{"compound": "SOD-OZn", "method": "HSE06", "volume [Å³ per atom]": 14.6, "experimental value": "OZn (P63mc): volume = 11.90 Å³/atom (293 K, diffraction)"}